formula  symmetry  case  functional  remark  result  measured
ordered GaP0.5As0.5  P3m1, #156  +2.4% biaxial strain in the (0001) plane, other dimensions held  GFN1-xTB (tight binding)  without LO-TO splitting  ω_max(Γ) 287 1/cm  -
WP2  C2/m, #12  -0.75% uniaxial strain along [100]  PET-OMat-S (machine-learned potential)  -  atomic volume 14.9 Å3/atom  unstrained WP2 (C2/m): volume 14.60 Å³/atom (diffraction)
Cu2FI  P3m1, #156  -  DFT-PBEsol  doubtful  DOS within ~0.2 eV of E_F 0.072 states/eV per atom  -
Pb2ScTaO6  Pmm2  -  MACE-MPA-0 (machine-learned potential)  without LO-TO splitting  ω_max(Γ) 704 1/cm  Pb2ScTaO6 (Fm-3m): highest zone-centre phonon 823 cm⁻¹ (single crystal, Raman scattering)
SnZrHfS6  P3m1, #156  -  r2SCAN+D3(BJ)  -  effective mass of electrons 0.60 m_e  -
SiC  P3m1, #156  -1.5% biaxial strain in the (0001) plane  PBE0@PBE  -  calculated VBM–CBM gap 3.23 eV  unstrained SiC (hexagonal, c = 1.5117 nm, P63mc): band gap 2.86 eV (300 K)
W3MoTe8  Pm  -2% uniaxial strain along [100]  PBE+D3(BJ)  -  maximum distance from Te to its first-shell neighbors 2.803 angstrom; mean strain normal to the load axis 0.867 %  -
SnPt2Sb2Te6  R3m  -  PET-OMat-S (machine-learned potential)  doubtful: it includes the strain energy of another functional's geometry  ΔH_f -0.14 eV atom⁻¹  -
ordered Sc0.75Al0.25N  Cmmm, #65  -0.8% biaxial strain in the (001) plane  DFT-PBEsol  -  maximum distance from Sc to its first-shell neighbors 2.238 angstrom; ε_⊥ (normal to the (001) plane) 0.404 %  -
Al2LuYO6  I-42m, #121  -  MACE-MPA-0+D3(BJ) (machine-learned potential)  -  lowest optical phonon frequency at Γ (imaginary shown as negative) -192.9 1/cm  -
Ti3SrBa2O9  P4/mmm, #123  -1% uniaxial strain along [001]  DFT-r2SCAN  -  atomic volume 12.4 Å3/atom  -
Au3Y3Sb4  I-43d, #220  -  DFT-r2SCAN  -  hole conductivity effective mass (directional harmonic mean) 0.803 m_e  -
V3Ti5Si8  Cmmm, #65  +3% uniaxial strain along [001], other dimensions held  DFT-r2SCAN  -  DOS within ~0.4 eV of E_F 0.661 states/eV per atom  -
Ti4TaN5  P-6m2, #187  -  DFT-PBE  -  DOS within ~0.2 eV of E_F 0.572 states/eV per atom; DOS spin polarization near E_F 16.55 %; highest spin moment of any atom 0.547 Bohr magnetons  -
ordered CuIn0.5Al0.5O2  P2/m, #10  -  DFT-r2SCAN  -  a-axis length 5.406 angstrom; b-axis length 3.059 angstrom; c lattice constant 5.989 angstrom; ρ_calc 5.869 g/cm^3; average nearest-neighbor distance ⟨d_NN⟩ 1.891 angstrom; lattice parameter β (conventional cell) 108.0 °  -
Mo2Se3Te  Imm2  +1.5% biaxial strain in the (010) plane, other dimensions held  r2SCAN+rVV10  -  calculated VBM–CBM gap 0.70 eV  Mo2Se3Te (alloy, P63/mmc): optical gap 1.42 eV (1 layer, photoluminescence peak)
Ga4NSb3  P-4m2, #115  -  DFT-PBEsol  -  ρ_calc 5.855 g/cm^3; average nearest-neighbor distance ⟨d_NN⟩ 2.430 angstrom; a-axis length 4.040 angstrom; c lattice constant 11.44 angstrom; avg. 1NN shell distance (Ga site) 2.451 angstrom  -
Fe  I4/mmm, #139  +2% biaxial strain in the (001) plane, other dimensions held  vdW-DF-C09  -  DOS within ~0.4 eV of E_F 1.405 states/eV per atom; highest spin moment of any atom 1.532 Bohr magnetons  unstrained Fe (γ, Fm-3m): ordered moment 0.7 μB (for Fe, neutron diffraction)
B1 LiCl  -  -  MACE-MPA-0 (machine-learned potential)  -  bulk modulus B_0 40 GPa  bulk modulus 31.8 GPa (adiabatic)
ordered In0.8Ga0.2P  Imm2, #44  -  DFT-PBE  -  effective mass of electrons 0.04 m_e  -
WMgSr2O6  P4/mcc, #124  -  DFT-r2SCAN  -  ρ_calc 6.332 g/cm^3; average nearest-neighbor distance ⟨d_NN⟩ 2.069 angstrom; a-axis length 5.598 angstrom; c lattice constant 8.025 angstrom  -
LiInF2  P4/mmm  -  SevenNet-0 (machine-learned potential)  -  ΔH_f -1.89 eV atom⁻¹  -
ordered Sn0.125Si0.875  Amm2, #38  +2% biaxial strain in the (001) plane  CHGNet 0.3.0 (machine-learned potential)  -  energy difference ΔE with respect to the unstrained lattice 3.194 meV atom⁻¹; average of the two in-plane principal stresses (tension taken as positive) 1.101 GPa  -
ZrTaGe2O8  Pmm2, #25  -  DFT (LDA)  doubtful: it includes the strain energy of another functional's geometry  ΔH_f -2.51 eV atom⁻¹  -